When AuAgBaGeS$_4$ (space group No. 5) is calculated with r²SCAN+rVV10, the avg. on-site spring constant k of Ag is 63 N/m, the avg. on-site spring constant k of Ba is 56 N/m, the avg. on-site spring constant k of Au is 109 N/m, the avg. on-site spring constant k of Ge is 254 N/m and the avg. on-site spring constant k of S is 132 N/m.

When ZnIn$_2$O$_4$ (zinc indate) (space group No. 62) (at 300 K) is calculated with r²SCAN, the wavenumber below which vibrational modes carry 50% of the heat current is 57 cm-1 and the wavenumber below which vibrational modes carry 90% of the heat current is 162 cm-1.

When valence-band holes in F₁₂ThZr₂ (space group C2/m, monoclinic) is calculated with HSE06 + SOC (remark: The holes are so heavy that they may hop rather than move in bands, which the calculation assumes), the thermoelectric power at 600 K and a carrier density of 1e+18 cm⁻³ is 839 μV/K, the thermoelectric power at 600 K and a carrier density of 1e+19 cm⁻³ is 641 μV/K, the thermoelectric power at 600 K and a carrier density of 1e+20 cm⁻³ is 442 μV/K and the thermoelectric power at 600 K and a carrier density of 1e+21 cm⁻³ is 240 μV/K.

When Pt$_3$Ca$_2$O$_8$ (space group No. 166) is calculated with r²SCAN, the ν of the strongest IR band is 537 cm-1, the integrated intensity of the strongest infrared absorption band is 3312 km/mol, the total infrared absorption intensity is 7039 km/mol and the highest polar longitudinal optical phonon frequency is 661 cm-1.

We ran r²SCAN and HSE06 on CuSrF$_5$ (space group No. 15) and found that its highest polar longitudinal optical phonon frequency is 639 cm-1.

When electrons in ZrTe (space group P-6m2) is calculated with r²SCAN + SOC (remark: The undoped crystal's own electrons and holes change the coefficient by 10 μV/K or more up to 10²⁰ per cm³ at 300 K, up to 10²¹ at 600 K and up to 10²¹ at 900 K, and the second set's often at heavier doping and lower temperature too. Those values, of which some even have their sign reversed, hang on the overlap, and on giving electrons and holes the same relaxation time. r2SCAN can close a real gap. HSE06 gives these bands no gap), the maximum S²σ/τ at 300 K is 14 ×10¹⁰ W/(m K² s), the maximum S²σ/τ at 600 K is 34 ×10¹⁰ W/(m K² s) and the maximum S²σ/τ at 900 K is 47 ×10¹⁰ W/(m K² s).

We ran r²SCAN+U on Tl$_3$Co(NO$_2$)$_6$ (thallium(I) hexanitrocobaltate(III)) (space group No. 202) and found that its distance to the convex hull is 97 meV atom⁻¹, its ρ$_{calc}$ is 5.12 g/cm³ and its energy of formation including the spin-orbit interaction is -0.520 eV/atom.

When MgSrP$_3$O$_2$N$_5$ (space group No. 14) is calculated with r²SCAN, the √⟨u²⟩ per Cartesian component for Sr at 298 K is 0.091 angstrom, the √⟨u²⟩ per Cartesian component for Mg at 298 K is 0.076 angstrom, the √⟨u²⟩ per Cartesian component for P at 298 K is 0.058 angstrom, the √⟨u²⟩ per Cartesian component for O at 298 K is 0.081 angstrom and the √⟨u²⟩ per Cartesian component for N at 298 K is 0.077 angstrom.

When CrMnK$_3$O$_8$ (space group No. 160) is calculated with r²SCAN + SOC (remark: The undoped crystal's own electrons and holes change the coefficient by 10 μV/K or more up to 10¹⁹ per cm³ at 900 K, and the second set's often at heavier doping and lower temperature too. Those values hang on the gap, and on giving electrons and holes the same relaxation time. r2SCAN usually makes a gap too narrow. HSE06 gives these bands a gap of 2.05 eV), the σ/τ (undoped, 600 K) is 0.00041 ×10¹⁸ per Ω m s and the σ/τ (undoped, 900 K) is 0.014 ×10¹⁸ per Ω m s.

When electrons in Sn3SeS3 (space group P21/m) is calculated with r²SCAN + SOC (remark: The undoped crystal's own electrons and holes change the coefficient by 10 μV/K or more up to 10¹⁹ per cm³ at 300 K, up to 10²⁰ at 600 K and up to 10²⁰ at 900 K, and the second set's often at heavier doping and lower temperature too. Those values, of which some even have their sign reversed, hang on the overlap, and on giving electrons and holes the same relaxation time. r2SCAN can close a real gap. HSE06 gives these bands a gap of 0.20 eV), the maximum S²σ/τ at 300 K is 16 ×10¹⁰ W/(m K² s), the maximum S²σ/τ at 600 K is 32 ×10¹⁰ W/(m K² s) and the maximum S²σ/τ at 900 K is 39 ×10¹⁰ W/(m K² s).

We ran r²SCAN on Pb$_2$ZrTiO$_6$ (lead zirconate titanate 50/50) (space group No. 99) (remark: has imaginary modes) and found that its high-frequency relative permittivity is 5.91, its refraction index is 2.43, its Δn is 0.065, its below-gap reflectance is 0.174, its optical polarizability is 20.3 Å³ per formula unit and its highest polar longitudinal optical phonon frequency is 830 cm-1. When PbZr0.5Ti0.5O3 (alloy, P4mm) is measured, the refractive index is 2.54 (film, ellipsometry at 633 nm). When PbZr0.5Ti0.5O3 (perovskite, P4mm) is measured, the electronic permittivity is 5.64 (film, spectroscopic ellipsometry).

We ran r²SCAN on YCrOTe2 (space group C2/m) (at 300 K) (remark: metallic, and in good metals electrons carry most of the heat; the lattice part leaves out scattering by electrons, so may be too high) and found that its phonon thermal conductivity is 3.3 W m⁻¹ K⁻¹, its phonon thermal conductivity of the isotopically pure crystal is 3.4 W m⁻¹ K⁻¹, its κ$_L$ at 100 nm grain size is 2.5 W m⁻¹ K⁻¹, its phononic thermal diffusivity is 1.9 mm²/s, its constant-volume heat capacity is 1.76 MJ/(m³ K) and its heat-capacity-weighted phonon–phonon linewidth in per cent of frequency is 1.7.